{"compound": "cubic KBH₄", "space_group": "F4̄3m, cubic", "system": "uniaxial strain ∥ [110]: +2%, transverse dimensions constant", "method": "GGA-PBE", "remark": "without LO-TO splitting", "highest zone-center phonon frequency [cm⁻¹]": 2342, "measured": "unstrained KBH4 (Fm-3m): highest zone-centre phonon 2312 cm⁻¹ (powder, 295 K, Raman)"}